Simulation summary

cubic Ag₂O was studied in r2SCAN, where its V/N equals 17.9 Å³/atom. Measurements on Ag2O (Pn-3m) find a volume of 17.50 Å³/atom (diffraction).